Calculated properties

Formula, Symmetry, Case, Theory, Remark, Result, observed
Cd1 La2 Pt2, "C2/m, #12", -, DFT-PBEsol, -, volume 23.2 Å³ per atom, -
C2 S2 Ti3 Zr1, "P3m1, #156", -, revTPSS, -, density of states within about 0.2 eV of the Fermi level 0.247 states/eV per atom, -
Mg1 Ta3, "P4/mmm, #123", -, DFT-PBEsol, -, volume 18.2 Å³ per atom, -
Cu1 O3 Si1, "Pmma, #51", +1% (001) biaxial strain, HSE06+D3(BJ), not the ground state, magnetic moment 0.20 μB per atom, -
Al4 Cu1 Pt1 Ti2, "Amm2, #38", -, DFT-r2SCAN, -, density 6.207 g/cm³; mean distance to the nearest neighbour 2.502 Å; lattice constant a 6.408 Å; lattice constant b 4.033 Å; lattice constant c 9.571 Å; mean distance from the Ti site to its 13 nearest neighbours 2.959 Å, -
Cs2NaFeCl6 double perovskite, -, "+2.25% shear, axes [001] and [110]", DFT-HSE06, -, mean distance to the nearest neighbour 2.696 Å; shortest distance from Cs to its first shell of neighbours 3.663 Å; longest distance from Cs to its first shell of neighbours 3.740 Å, -
C2 Si1 Ti1, "P-4m2, #115", pressure: 10 GPa, DFT (LDA), -, calculated band gap 0.28 eV, -
Ba1 Bi1 Br1 Ca1, "R-3m, #166", -, PET-MAD-S 1.6 (machine-learned potential), -, volume 39.8 Å³ per atom, -
SrCaBi4O8, Cm, +1.2% biaxial strain in the (100) plane, PET-OMAD-S+D3(BJ) (machine-learned potential), -, "energy relative to the unstrained cell 1.376 meV/atom; mean in-plane stress, positive in tension 1.151 GPa", -
Ca4 F4 S1 Te1, "C2/m, #12", -, DFT-r2SCAN, -, static dielectric constant 9.3, -
LaScIn2N4, C2/m, -, DFT-PBEsol, without LO-TO splitting, highest zone-center phonon 557 cm⁻¹, -
C2 Cl1 F1 La2 P4, "Pm, #6", -, DFT-PBEsol, -, shear modulus (Hill average) 12.53 GPa; Young's modulus (Hill average) 33.72 GPa; Poisson's ratio (Hill average) 0.346; longitudinal speed of sound in a polycrystal 3.723 km/s; transverse speed of sound in a polycrystal 1.808 km/s; elastic Debye temperature 219.9 K, -
Ba2 S5 Zn3, "Cmmm, #65", -, DFT-r2SCAN, -, lowest optical phonon at the zone centre (negative if imaginary) -93.24 cm⁻¹, -
Si1 Y1 Zn2, "Amm2, #38", -, DFT-r2SCAN, -, formation energy -0.42 eV per atom, -
Cu1 Pd1 Sc1, "Cmcm, #63", -, r2SCAN+rVV10, -, formation energy -0.59 eV per atom, -
Al3 Cu1 Ir1 Mo3, "P3m1, #156", -, DFT-r2SCAN, -, volume 15.6 Å³ per atom, -
rhombohedral Se, "R-3, #148", pressure: 6 GPa, GLLB-SC, -, calculated smallest direct gap 1.752 eV, Se (P3221) at ambient pressure: smallest direct gap 1.95 eV (at an unstated temperature)
PbAg2Se2, P-3m1, -, PET-OMAD-S (machine-learned potential), -, volume 23.6 Å³ per atom, -
Al1 C1 La1 O1, "R-3m, #166", -, SevenNet-l3i5+D3(BJ) (machine-learned potential), -, lowest optical phonon at the zone centre (negative if imaginary) 77.34 cm⁻¹, -
Ga1 In1 O8 V2, "C2/m, #12", -, DFT-r2SCAN, -, bulk modulus 100 GPa, -
Ga3 In1 P2 Sb2, "R3m, #160", "+3% shear, axes [11-20] and [1-100]", HISS, -, energy relative to the unstrained cell 4.054 meV/atom; shear stress 1.457 GPa, -
In5GaSb6, P31m, -, AK13, doubtful: the gap is so narrow that the bands may be inverted, electron effective mass 0.02 electron masses, -
Al3 As1 P1 Sb1, "Cm, #8", -, DFT-r2SCAN, -, lowest optical phonon at the zone centre (negative if imaginary) 54.97 cm⁻¹, -
LaZr2Ir2, I4/mmm, at 1 GPa, PET-MAD-S 1.6 (machine-learned potential), -, volume 22.6 Å³ per atom, -
Ge1 Ni1 Zr2, "P2_1/m, #11", -, SevenNet-0 (machine-learned potential), doubtful: it relaxed to a cell whose proportions differ from the given one's by over 8%; without LO-TO splitting, highest zone-center phonon 208 cm⁻¹, -
Au3 Br6 Cs1 K2, "C2/m, #12", -, DFT-r2SCAN, -, mean electronic relative permittivity 2.396; long-wavelength refractive index (mean over directions) 1.548, -
Br2 H1 La1, "R3m, #160", -, r2SCAN+D3(BJ), -, electron effective mass 1.93 electron masses, -
Ba4SSe3, Cmmm, "+2.4% biaxial strain in the (100) plane, other dimensions held", B1WC, -, calculated band gap 2.95 eV, -
WC-type NbN, -, -3% [11-20] uniaxial strain, HSEsol, -, lowest optical phonon at the zone centre (negative if imaginary) 557.7 cm⁻¹, -
Fe, "Fm-3m, #225", -, DFT (LDA), doubtful, bulk modulus 344 GPa, Fe (Im-3m): bulk modulus 168 GPa
Bi1 Cs1 F6 Hg1, "P312, #149", -, r2SCAN+SOC, -, calculated smallest direct gap 3.730 eV, -
Ag1 Au1 S2, "C2/m, #12", +2% [100] uniaxial strain, r2SCAN+D3(BJ), -, volume 20.2 Å³ per atom, -